First-principles data

Calculations on chalcopyrite-type zinc tin antimonide (-2% uniaxial strain along [110]) with DFT-HSE06 yield a calculated smallest direct gap of 0.417 eV. Experimentally, unstrained ZnSnSb2 (I-42d) has a band gap of 0.4 eV.
Calculations on tetragonal GaAlSb2 (No. 122) with DFT-HSE06 yield a calculated smallest direct gap of 1.461 eV and a hole mass (harmonic mean over directions) of 0.144 m_e.
Calculations on tetragonal Ca2InO3Cl (No. 129) with LC-ωPBE yield a calculated smallest direct gap of 10.23 eV.
Calculations on chalcopyrite zinc tin nitride with DFT (LDA) (remark: doubtful: the gap is so narrow that the bands may be crossed or inverted) yield a calculated smallest direct gap of 0.075 eV.
With DD-RSH-CAM, we obtain for trigonal FrK2F3 (No. 164) (-1.2% uniaxial strain along [0001]) a calculated smallest direct gap of 11.04 eV.
Calculations on calcite-type GaBO3 (R-3c) (-1.6% uniaxial strain along [0001]) with HSE06@PBE yield a calculated smallest direct gap of 6.144 eV.
Calculations on tetragonal Ge2Sn (No. 119) with rMGGAC (remark: doubtful: the run may have ended in a false, metastable or unconverged electronic or spin state) yield a calculated smallest direct gap of 0.552 eV.
Calculations on monoclinic Ge2STe (No. 8) with DFT-HSE06 yield a calculated smallest direct gap of 1.093 eV.
With DFT-HSE06, we obtain for monoclinic Ba2SrB2O6 (No. 12) a calculated smallest direct gap of 5.346 eV.
Calculations on tetragonal Li7O2Cl3 (No. 139) with DD-r2SCANH yield a calculated smallest direct gap of 8.568 eV.
Calculations on MgZnSe2 (Pmn21) with DFT-HSE06 yield a calculated smallest direct gap of 2.379 eV.
Calculations on cubic perovskite strontium metasilicate (-1.5% uniaxial strain along [110]) with TM yield a calculated smallest direct gap of 3.789 eV.